Within PET-OMAD-S (machine-learned potential), ordered Ge0.5Si2.5C [No. 25] ((001) in-plane biaxial strain of +1%, no out-of-plane cell relaxation) is found to have a strain energy of 2.505 meV/atom and a ⟨σ_∥⟩ (tension positive) of 2.673 GPa.
Within PBE+D3(BJ), 3R-molybdenum disulfide [No. 160] is found to have a calculated direct gap E_g,dir of 1.752 eV.
CdClHgP [No. 25] ((010) in-plane biaxial strain of -1.2%) was studied in MACE-MPA-0 (machine-learned potential), where its frequency of the lowest Γ-point optical mode (negative values denote imaginary frequencies) equals 46.68 cm^-1.
Within SevenNet-0 (machine-learned potential), AgMg [No. 156] is found to have a frequency of the lowest Γ-point optical mode (negative values denote imaginary frequencies) of 19.31 cm^-1.
ordered TiSi0.75Ge0.25 [No. 10] ((001) in-plane biaxial strain of +1.2%) was studied in r²SCAN, where its electronic density of states near the Fermi level (within about 0.2 eV) equals 0.476 states/eV per atom.
BaCoO5Y2 [No. 71] was studied in SevenNet-0 (machine-learned potential) (remark: without LO-TO splitting), where its ω_max(Γ) equals 631 cm^-1.
Within PBE+D3(BJ), GaAlO3 [Cm] (+1% biaxial strain in the (001) plane) is found to have a CBM effective mass of 0.30 m₀.
Within MACE-MPA-0 (machine-learned potential), K2O2Sn [No. 71] is found to have a bulk modulus B_0 of 28 GPa.
Within PBE, F2HIn [No. 123] ((001) in-plane biaxial strain of -0.8%) is found to have a harmonic average of the effective mass of holes over crystal directions of 0.591 m₀.
Ga5InN6 [No. 146] ((11-20) in-plane biaxial strain of +1.6%) was studied in GFN1-xTB (tight binding), where its strain energy equals 3.914 meV/atom and its ⟨σ_∥⟩ (tension positive) equals 2.841 GPa.
Within r²SCAN0, BInPSb [No. 160] is found to have a calculated direct gap E_g,dir of 1.929 eV.
Within PBE, InScNP [P3m1] (+1.5% biaxial strain in the (0001) plane) (remark: doubtful) is found to have a mean clamped-ion dielectric constant of 8.961.
Within MACE-MPA-0 (machine-learned potential), Ag3Cu3Sn2 [No. 99] ((001) in-plane biaxial strain of -3%) is found to have an atomic volume of 17.1 Å³/atom.
Within LDA, CoFe3Ni5Pd3 [No. 25] is found to have a magnetic moment of 1.21 μB/atom.
Within PBE, ordered Ge0.4Si0.6C [No. 156] ((0001) in-plane biaxial strain of -3%) is found to have an atomic volume of 10.6 Å³/atom.
Within PET-MAD-S 1.6 (machine-learned potential), MgZnO2 [P3m1] is found to have an atomic volume of 11.8 Å³/atom.
Within PET-OMAD-S (machine-learned potential), AgBrClLi [No. 156] ((10-10) in-plane biaxial strain of +2%) (remark: without LO-TO splitting) is found to have an ω_max(Γ) of 278 cm^-1.
Within MACE-MPA-0+D3(BJ) (machine-learned potential), ordered Hg0.5Zn0.5Se [No. 186] is found to have a bulk modulus B_0 of 53 GPa.
Within PBEsol, NbSn2 [No. 70] (under uniaxial strain of +2.4% in the [001] direction) is found to have a maximum distance from Nb to its first-shell neighbors of 2.971 Å and a mean transverse normal strain of -0.561 %.
Within PBEsol, BiInS2 [No. 187] (at a pressure of 3 GPa) is found to have a calculated bandgap energy of 0.00 eV.
Li2ZnGe [Cmcm] was studied in PBE, where its theoretical density equals 3.718 g cm⁻³, its mean nearest-neighbour (NN) spacing equals 2.603 Å, its a-axis lattice constant equals 7.958 Å, its b-axis lattice constant equals 6.763 Å, its c-axis length equals 5.042 Å and its Li-site bond length averaged over the 13 nearest neighbours equals 2.991 Å. In the lab, Li2ZnGe (low-temperature β, Li2ZnSi type, P-3m1) shows a density of 3.77 g/cm³ (X-ray density, X-ray diffraction).
S2Se2TiW [No. 156] was studied in PBE+D3(BJ), where its electronic density of states near the Fermi level (within about 0.4 eV) equals 0.302 states/eV per atom.
Within PBEsol, Pd2Au3Ag [C2/m] (+1% biaxial strain in the (001) plane) (remark: doubtful: two programs disagree under PBEsol) is found to have a strain energy of 2.498 meV/atom.
ThNi2P2 [P4/nmm] (+1.5% biaxial strain in the (100) plane) was studied in r²SCAN+rVV10, where its calculated bandgap energy equals 0.00 eV.
Mn2Zr Laves phase was studied in PBE, where its electronic density of states near the Fermi level (within about 0.4 eV) equals 1.190 states/eV per atom, its electron spin polarization in an energy window around E_F equals 14.34 % and its maximum atom-resolved spin moment equals 1.409 Bohr magnetons.
K2TeBrF6 [Fm-3m] (at 4 GPa) was studied in PBEsol, where its electronic density of states near the Fermi level (within about 0.2 eV) equals 0.319 states/eV per atom.
Within PBEsol, O3PbZr2 [No. 187] (at a pressure of 6 GPa) is found to have an atomic volume of 13.5 Å³/atom.
hexagonal diamond tin [No. 194] was studied in r²SCAN, where its frequency of the lowest Γ-point optical mode (negative values denote imaginary frequencies) equals 30.82 cm^-1.
Within PBE, CdPb4SnTe6 [No. 164] is found to have an atomic volume of 33.8 Å³/atom.
CaO6PbSn2 [No. 123] was studied in HSE06@PBE, where its calculated bandgap energy equals 3.41 eV.
Within PET-OMat-S (machine-learned potential), molybdenum mononitride [No. 194] ((0001) in-plane biaxial strain of -0.8%) is found to have an atomic volume of 10.0 Å³/atom. In the lab, unstrained MoN (P63mc) shows a volume of 10.01 Å³/atom (diffraction).
Within PBE+D3(BJ), portlandite CaH2O2 ((0001) in-plane biaxial strain of +1.5%) is found to have a low-frequency dielectric constant of 9.6.